Au3Cd2 in C2/m was studied in GGA-PBEsol, where its average volume per atom equals 17.9 A^3/atom.
RuCo3Si8 in Cmmm was studied in PET-OMat-S (machine-learned potential), where its average volume per atom equals 13.6 A^3/atom.
vanadium tungsten molybdenum silicide (VWMo2Si8) in No. 119 was studied in GGA-PBE, where its average volume per atom equals 13.5 A^3/atom.
When unstrained PdPb2 (I4/mcm) is measured, the volume is 22.95 Å³/atom (diffraction). Within GGA-PBEsol, PdPb2 in I4/mcm (-1% biaxial strain in the (001) plane) is found to have an average volume per atom of 22.6 A^3/atom.